{"compound": "L12-ordered Fe3Pt", "method": "DFT (LDA)", "calculated band gap [eV]": 0.00}
{"compound": "Ni2GeSi", "space_group": "P21/m", "method": "MACE-MPA-0 (machine-learned potential)", "ΔH_f [eV atom⁻¹]": -0.41}
{"compound": "ordered TiPtSi0.5Ge0.5", "space_group": "P-4m2", "system": "(1,1) superlattice", "method": "DFT-HSE06", "calculated band gap [eV]": 1.70}
{"compound": "YTaGe2", "space_group": "Pmc21", "method": "DFT-r2SCAN", "cell volume per atom [Å3/atom]": 19.0}
{"compound": "IrCoSi2", "space_group": "Pmc21", "method": "DFT-PBE", "ΔH_f [eV atom⁻¹]": -0.62}
{"compound": "CoNiSi4", "space_group": "P4/mmm", "method": "AM05", "remark": "doubtful: it includes the strain energy of another functional's geometry", "ΔH_f [eV atom⁻¹]": -0.55}
{"compound": "MgZnCd2Te4", "space_group": "P-4m2", "system": "1 + 1 superlattice", "method": "DFT-PBEsol", "remark": "doubtful", "mean clamped-ion dielectric constant": 8.001, "mean long-wavelength refractive index": 2.829}
{"compound": "ordered AlSb0.5As0.5", "space_group": "P-4m2", "system": "(1,1) superlattice", "method": "MS2", "θ_D from elastic constants [K]": 342.6}
{"compound": "ordered In0.5Ga0.5Te", "system": "atomically thin sheet, bilayer, one layer rotated by 180°, Te at the hollow site", "method": "PBE+D3(BJ)", "remark": "doubtful", "CBM depth below vacuum [eV]": 4.03}
{"compound": "ordered In0.5Al0.5P", "space_group": "Pmc21", "method": "DFT (LDA)", "density ρ [g/cm^3]": 3.791, "mean nearest-neighbour distance [Å]": 2.394, "a [Å]": 3.970, "unit-cell parameter b [Å]": 6.878, "c lattice constant [Å]": 6.537, "In–neighbour distance averaged over the 4 closest atoms [Å]": 2.517}
{"compound": "chalcopyrite AgAlS2", "space_group": "I-42d", "method": "DFT-PBEsol", "CBM effective mass [m_e]": 0.21}
{"compound": "MnFeCo2Ni2", "space_group": "P4mm", "system": "(1,1) superlattice", "method": "PET-OMat-S (machine-learned potential)", "modulus of rigidity (Hill average) [GPa]": 69.97, "E_VRH [GPa]": 165.8, "Poisson's ratio (Voigt–Reuss–Hill average)": 0.185, "longitudinal sound velocity v_l (polycrystalline) [km s⁻¹]": 4.572, "shear sound speed (polycrystalline) [km s⁻¹]": 2.843, "θ_D from elastic constants [K]": 418.7}
{"compound": "BaSrPt2Al2", "space_group": "Pmm2", "system": "1 + 1 superlattice", "method": "PET-OMat-S (machine-learned potential)", "bulk modulus B [GPa]": 51}
{"compound": "ditantalum nitride", "space_group": "R-3m", "experiment": "Ta2N (hexagonal): density 15.81 g/cm³", "method": "DFT (LDA)", "a [Å]": 2.972, "c lattice constant [Å]": 15.16, "density ρ [g/cm^3]": 16.15, "mean nearest-neighbour distance [Å]": 2.159, "Ta–neighbour distance averaged over the 3 closest atoms [Å]": 2.159}
{"compound": "ordered ZnSe0.5S0.5", "space_group": "P3m1", "system": "(4,4) superlattice", "method": "DFT (LDA)", "CBM effective mass [m_e]": 0.12}
{"compound": "In2Al2P2BiSb", "space_group": "Pm", "system": "3 + 3 superlattice", "method": "MACE-MPA-0 (machine-learned potential)", "ΔH_f [eV atom⁻¹]": -0.10}
{"compound": "Cd3ZnS2TeSe", "space_group": "Pm", "system": "1 + 1 superlattice", "method": "Stillinger-Weber (force field)", "θ_D from elastic constants [K]": 278.4}
{"compound": "Pt", "space_group": "Fm-3m", "experiment": "plasma energy 5.15 eV (Drude fit by eye to infrared optical constants)", "method": "DFT (LDA)", "density of states within about 0.4 eV of the Fermi energy [states/eV per atom]": 1.498, "polarization-averaged intraband plasma energy [eV]": 8.902, "direction-averaged ρλ [10⁻¹⁶ Ω m²]": 3.441}
{"compound": "HfZrC2", "space_group": "C2/m", "method": "DFT-PBEsol", "C–neighbour distance averaged over the 6 closest atoms [Å]": 2.319}
{"compound": "InGaSbBi", "space_group": "R3m", "system": "(2,2) superlattice", "method": "DFT-PBEsol", "calculated band gap [eV]": 0.00}
{"compound": "Na6ZnAlSn", "space_group": "C2/m", "system": "2 + 2 superlattice", "method": "DFT-PBEsol", "density of states within about 0.4 eV of the Fermi energy [states/eV per atom]": 0.355}
{"compound": "K2La2BiSb", "space_group": "Pmm2", "system": "(2,2) superlattice", "method": "DFT-PBE", "ΔH_f [eV atom⁻¹]": -0.46}
{"compound": "wurtzite InSb", "space_group": "P63mc", "experiment": "InSb (F-43m): formation enthalpy -0.1613 eV/atom (298 K)", "method": "WC", "remark": "doubtful: it includes the strain energy of another functional's geometry", "ΔH_f [eV atom⁻¹]": -0.07}
{"compound": "Sn2Ge2SSeTe2", "space_group": "Pm", "system": "2 + 2 superlattice", "method": "rev-vdW-DF2", "remark": "doubtful: the gap is so narrow that the bands may be inverted", "hole effective mass m_h* harmonically averaged over directions [m_e]": 0.206}
{"compound": "ordered Sr0.5Ca0.5CoO2", "space_group": "P4/mmm", "system": "(1,1) superlattice", "method": "revTPSS", "net magnetic moment μ [μB/atom]": 0.50}
{"compound": "ordered AgAl0.5In0.5Te2", "space_group": "I-4", "system": "(1,1) superlattice", "method": "DFT-r2SCAN", "hole effective mass m_h* harmonically averaged over directions [m_e]": 0.259}
{"compound": "CoPdSbAs", "space_group": "Pmm2", "method": "DFT-PBEsol", "density of states within about 0.4 eV of the Fermi energy [states/eV per atom]": 0.607}
{"compound": "HfSTe", "system": "atomically thin sheet, double layer, interlayer rotation 180°, Te–Te eclipsed across the interface", "method": "MS2", "density of states within about 0.2 eV of the Fermi energy [states/eV per atom]": 0.206}
{"compound": "ScBiSe2Te", "system": "sheet, two layers, turned 180°, Te over Sc", "method": "DFT-HSE06", "calculated band gap [eV]": 0.47}
{"compound": "ordered AlTe0.5Se0.5", "system": "atomically thin sheet, bilayer, one layer rotated by 180°, Se at the hollow site", "method": "HSE06@PBE", "remark": "doubtful", "CBM depth below vacuum [eV]": 3.44}
{"compound": "ordered NiSb0.25P0.25As0.5", "space_group": "Pmm2", "system": "(2,2) superlattice", "method": "DFT-PBEsol", "density ρ [g/cm^3]": 7.855, "mean nearest-neighbour distance [Å]": 2.380, "a [Å]": 3.612, "unit-cell parameter b [Å]": 4.982, "c lattice constant [Å]": 12.63, "P–neighbour distance averaged over the 6 closest atoms [Å]": 2.348}
{"compound": "Sr6SnGeO2", "space_group": "Pmma", "system": "2 + 2 superlattice", "method": "MACE-MPA-0+D3(BJ) (machine-learned potential)", "modulus of rigidity (Hill average) [GPa]": 40.52, "E_VRH [GPa]": 96.01, "Poisson's ratio (Voigt–Reuss–Hill average)": 0.185, "longitudinal sound velocity v_l (polycrystalline) [km s⁻¹]": 4.650, "shear sound speed (polycrystalline) [km s⁻¹]": 2.892, "θ_D from elastic constants [K]": 321.7}